crystal & space group & case & theory & remark & result & measured \\
\hline
ScInAlN3 & P-3m1 & neutral Sc vacancy, 48-atom cell & PBEsol & doubtful: the moment doesn't fit the electron count, so bands are partly filled on this k-mesh & total magnetic moment per cell 1.554 μ_B; largest local magnetic moment (spin contribution) 0.253 μ_B & - \\
rocksalt magnesium sulphide & - & (001) face, t_film = 15.5 Å & HSE06@PBE & - & ionization potential 6.13 eV & - \\
Al4BSb3As2 & Cm, monoclinic & - & SevenNet-0 (machine-learned potential) & - & arithmetic mean of the Voigt and Reuss shear moduli 23.20 GPa; Young's modulus (Voigt–Reuss–Hill average) 61.85 GPa; highest zone-center phonon frequency of the computed cell 541.0 cm^-1; ΔH_mix relative to Al4BSb5 (Imm2) and Al4BAs5 (Imm2) -6.542 meV per atom; ν_H 0.333; empirical Vickers hardness estimate 3.504 GPa & - \\
hexagonal lanthanum oxysulfide & - & (11-20) face, t_film = 10.2 Å & PBE+D3 & - & electron affinity χ 1.61 eV & - \\
Sb2SSeTe & R3m, rhombohedral & two-dimensional crystal, 3-layer stack & r²SCAN+D3(BJ) & doubtful & ionization potential 4.02 eV & - \\
GaAl5 & C2/m, monoclinic & (100) face, t_film = 18.1 Å & PBE & - & density of states N(E) averaged over approximately E_F ± 0.2 eV 0.436 states/eV per atom & - \\
vacancy-ordered double perovskite cesium tin(IV) chloride & - & (111) face, t_film = 6.0 Å & HSE06@PBE & - & electron affinity χ 3.52 eV & - \\
tungsten sulfoselenide & - & two-dimensional crystal & r2SCAN & - & highest zone-center phonon frequency of the computed cell 410.4 cm^-1 & - \\
Y4O4TeSe & Cmmm, orthorhombic & - & LDA & - & computed electronic band gap 1.53 eV & - \\
lanthanum diantimonide & Cmce, orthorhombic & (110) face, t_film = 8.9 Å & PBEsol & - & density of states N(E) averaged over approximately E_F ± 0.2 eV 0.708 states/eV per atom & - \\
TaMoS2Se2 & P-6m2, hexagonal & Nb_Ta defect, 1 out of 4 & r²SCAN+rVV10 & doubtful: the cells may differ in a second way, such as a distortion that only some of them made, so their differences needn't come from the stated change & density of states N(E) averaged over approximately E_F ± 0.4 eV 0.411 states/eV per atom & - \\
Sn3SiS8 & - & neutral Si-on-Sn antisite (site 1 of 2) in a sheet, 24-atom cell & HSE06@PBE & - & electron affinity χ 5.12 eV & - \\
CaMnSn & P4/nmm, tetragonal & - & PBEsol & not the ground state & volume 23.7 Å3/atom & volume 25.13 Å³/atom (diffraction) \\
Na5LiCl4Br2 & C2 & - & PBEsol & - & formation energy from the elements -1.77 eV atom⁻¹ & - \\
TlInAl2Br8 & P-1 & - & rev-vdW-DF2 & - & formation energy from the elements -1.18 eV atom⁻¹ & - \\
HfSSe & P3m1, trigonal & two-dimensional crystal, 2-layer stack & LDA & - & ionization potential 5.93 eV & - \\
α-germanium monotelluride & R3m, rhombohedral & (11-20) face, t_film = 8.3 Å & PBEsol & - & ionization potential 4.63 eV & - \\
NbMoN2 & Pmm2 & - & PBEsol & - & density of states N(E) averaged over approximately E_F ± 0.4 eV 0.387 states/eV per atom; arithmetic mean of the Voigt and Reuss shear moduli 208.6 GPa; Young's modulus (Voigt–Reuss–Hill average) 524.0 GPa; ν_H 0.256 & - \\
KNaSe & F-43m, cubic & (110) face, t_film = 7.7 Å & PBE+D3(BJ) & - & computed electronic band gap 1.91 eV & - \\
InAlS3 & R3c, rhombohedral & - & PBEsol & - & computed electronic band gap 1.32 eV & - \\
InAl2P3 & Pmm2, orthorhombic & neutral V_P defect (site 3 of 4), 24-site supercell, all Δμ = 0 relative to the elemental phases & LAK & doubtful: it includes the strain energy of another functional's geometry & energy of formation 4.12 eV & - \\
laurionite-type HPbOBr & - & (100) face, t_film = 3.6 Å & PBEsol & - & computed electronic band gap 2.60 eV & - \\
Sn2SSe & Amm2 & sheet, 2 layers & LDA & doubtful & electron affinity χ 3.82 eV & - \\
FeNiB2 & Amm2, orthorhombic & (010) face, t_film = 8.4 Å & LDA & - & magnetization M 0.18 μ_B/atom & - \\
In2Ga2AlAs5 & R3m, rhombohedral & neutral Al_In defect (site 1 of 2), simulation box of 40 atoms & HSE06 & - & computed max. energy gap near E_F 0.645 eV; computed E_LUMO − E_HOMO 0.645 eV & - \\
Janus SnSSe & P3m1, trigonal & two-dimensional crystal, 2-layer stack & PBE+D3(BJ) & - & cleaving energy 0.36 J/m² & - \\
InGaAsSb & R3m, rhombohedral & (11-20) face, t_film = 4.4 Å & PBE & - & γ_surf 0.35 J/m² & - \\
Ni2Cu3 & C2/m, monoclinic & (001) face, t_film = 4.0 Å & PET-OMat-S (machine-learned potential) & - & γ_surf 2.39 J/m² & - \\
lanthanum copper oxyselenide & P4/nmm, tetragonal & (100) face, t_film = 6.0 Å & PBE+U+D3 & - & ionization potential 3.37 eV & - \\
TiSiC2 & P3m1 & V substituting for Ti, 1 in 9 & rSCAN & doubtful: it includes the strain energy of another functional's geometry & substitutional energy 1.05 eV & - \\
BiSbSe3 & R3m, rhombohedral & - & MACE-MPA-0+D3(BJ) (machine-learned potential) & - & volume 27.3 Å3/atom & - \\
Hf5ScFeSb2 & Amm2, orthorhombic & - & MACE-MPA-0 (machine-learned potential) & - & arithmetic mean of the Voigt and Reuss shear moduli 45.47 GPa; Young's modulus (Voigt–Reuss–Hill average) 119.5 GPa; highest zone-center phonon frequency of the computed cell 201.5 cm^-1; ΔH_mix relative to Sc6FeSb2 (P-62m) and Hf6FeSb2 (P-62m) 43.84 meV per atom; ν_H 0.314; polycrystalline longitudinal sound velocity 3.902 km s⁻¹ & - \\